Simulation summary

| compound | symmetry | case | theory | remark | result | expt. |
|---|---|---|---|---|---|---|
| beta-MoB | Cmcm | - | PBEsol, fully quasi-harmonic | - | mean linear thermal expansion coefficient at room temperature (full QHA, PBEsol) 5.6 ppm/°C | - |
| TiHoNaO4 | #113 | - | DFT (r2SCAN) | 4f moments left out | magnetization M 0.00 μB/atom | - |
| AcLuS3 | #62 | - | an optimally tuned hybrid (PBE-based) | - | SR exact-exchange weight from optimal tuning 32.5 %; spatial spread of the Wannier orbital on which the hybrid functional is tuned 2.33 Å² | - |
| GeTe | Cmc21 | - | r²SCAN+rVV10 with independent particles and HSE06's gap, at long wavelengths | - | static birefringence Δn (IPA) 0.992; static refractive index in the independent-particle approximation 4.30 | GeTe (distorted rock-salt, R3m): refractive index = 6 (electronic part, low-frequency (long-wavelength) limit) |
| CsLaC2N4 | #166 | - | DFT (r2SCAN) | - | atomic volume 20.0 A^3/atom | - |
| RhLaC2 | #38 | - | DFT (r2SCAN) | - | ρ(300 K) for 8 nm × 8 nm wire from r2SCAN 127.7 μΩ-cm | - |
| KIO3 | #8 | - | DFT (r2SCAN) | - | calculated smallest direct band-gap energy Eg,dir 3.36 eV | KIO3 (P1): optical gap = 4.02 eV (single crystal, 298 K, optical absorption edge) |
| Hf2CuTe6 | #6 | - | r²SCAN+rVV10 | - | magnetization M 0.00 μB/atom | - |
| Ga3Ir2Dy | #191 | - | DFT (PBEsol) | - | modulus of elasticity in shear 65 GPa; Young's modulus of elasticity 171 GPa | - |
| BeO | Fm-3m | - | hybrid DFT (HSE06) | - | calculated smallest direct band-gap energy Eg,dir 10.83 eV; calculated density 3.54 g/cm^3 | BeO (alpha, hexagonal, P63mc): density = 3 g/cm³; BeO (wurtzite, P63mc): band gap = 10.6 eV |
| LiIrPtGa | F-43m | - | DFT (PBEsol) | - | ρ(300 K) 2.9 μΩ-cm | - |
| Tl3SeCl | #63 | - | r²SCAN+rVV10 | - | electron density-of-states effective mass 0.55 m_e; minimum directional electron effective mass 0.24 m_e; electron effective mass in the heaviest direction 0.53 m_e; energy of the next band above the CBM at the same k-point, relative to the CBM 1.27 eV; valence-band DOS effective mass 0.29 m_e; effective hole mass mh* along the direction of smallest mass 0.14 m_e | - |
| NbSr3Sb3O | #62 | - | r²SCAN+rVV10 with independent particles and HSE06's gap | - | independent-particle electronic dielectric constant 9.44; spread of the absorption onset energy E_onset between polarisations 0.28 eV; α(589 nm) 34.05 per μm | - |
| RhLa2As | #166 | - | HSE06 with spin-orbit coupling | - | HSE06+SOC band gap 0.00 eV; signed inversion gap at the HSE06 level (positive if normal, negative if inverted) 0.33 eV | - |
| HfNaK3Te4 | #62 | - | r²SCAN+rVV10 with independent particles and HSE06's gap | - | independent-particle electronic dielectric constant 4.75; Abbe number Vd 7.2; spread of the absorption onset energy E_onset between polarisations 0.18 eV; theoretical maximum solar cell efficiency for a film 500 nm thick 3.8 %; α(589 nm) 0.00 per μm | - |
| Sb4Te2Se | #166 | - | DFT (LDA) | - | calculated density 6.71 g/cm^3; D(EF) 0.03 per eV per atom | - |
| CuHf2Sb3 | #115 | - | DFT (r2SCAN) | - | ρ(300 K) 44.1 μΩ-cm | - |
| BaMg2Ag4Si2 | P4/mmm | - | DFT (PBEsol) | - | ρ(300 K) 15.5 μΩ-cm | - |
| NbTa2 | #67 | - | DFT (r2SCAN) | - | magnetization M 0.00 μB/atom | - |
| PdSr2C3 | #123 | - | DFT (r2SCAN) | - | magnetization M 0.00 μB/atom | - |
| GaNb3B4 | #47 | - | DFT (r2SCAN) | - | magnetization M 0.00 μB/atom | - |
| wurtzite MnO | P63mc | - | r²SCAN, averaged at 300 K | - | ⟨mh*⟩ 3.44 m_e | - |
| ScAlCO | P-3m1 | - | DFT (r2SCAN) | - | high-frequency dielectric constant ε∞ 7.73; lowest optical phonon frequency 125 cm⁻¹; highest Γ-point phonon frequency including LO–TO splitting 787 cm⁻¹; maximum principal refractive index n_max 2.93; maximum principal value of the scandium Born effective charge tensor 4.38 e | - |
| LiRhH2 | R-3m | - | DFT (r2SCAN) | - | r2SCAN plasma frequency 5.35 eV; ρ(300 K) for 8 nm × 8 nm wire from r2SCAN 19.6 μΩ-cm; ρph(77 K) from Ziman's formula with r2SCAN 1.65 μΩ-cm; temperature coefficient of the phonon-limited resistivity at room temperature in r2SCAN 0.564 % per K; Drude relaxation time at room temperature (r2SCAN) 11.6 fs; resistivity ratio of the least conductive to the most conductive direction at the r2SCAN level 2.54 | - |
| Zn3Lu2P4 | #194 | temperature: 300 | DFT (r2SCAN) | - | largest principal value of the r2SCAN BTE lattice thermal conductivity tensor at room temperature 8.61 W m-1 K-1; lattice contribution to the thermal conductivity at room temperature (directional average, single isotope per element, r2SCAN + BTE) 6.87 W m-1 K-1; 4ph scattering rate Γ_4ph normalised by the total rate for heat-carrying modes at room temperature (BTE with r2SCAN force constants) 10 %; phonon mean-free-path at a normalised accumulated thermal conductivity of 0.5 at room temperature (Peierls–Boltzmann equation, r²SCAN) 32.1 nm | - |
| Co2ThB2C | #139 | - | DFT (PBEsol) | - | ρ(300 K) 20.6 μΩ-cm | - |
| InCdMgLi | #216 | wavelength: 250, thickness: 10 | PBEsol, for the best-conducting or the mean polarisation | - | ħω_p of the lowest plasmon (most conductive polarisation or polarisation average) 10.08 eV | - |
| InPd3 | #194 | - | phonons alone in r²SCAN, at 300 K | - | r2SCAN electron mean free path at room temperature 15.3 nm | - |
| AlZn4PS4 | #82 | - | r²SCAN, averaged at 300 K | - | ⟨mh*⟩ 1.09 m_e | - |
| SrTl3Cl5 | #8 | - | r²SCAN+rVV10 | without LO-TO splitting | highest-frequency Γ mode without LO–TO splitting 185 cm⁻¹ | - |
| Hf3Ac2O9 | #165 | - | DFT (r2SCAN) | - | magnetization M 0.00 μB/atom | - |
| Mn2CaSb2 | #164 | - | r²SCAN+rVV10 | - | electron effective mass m* 0.89 m_e | - |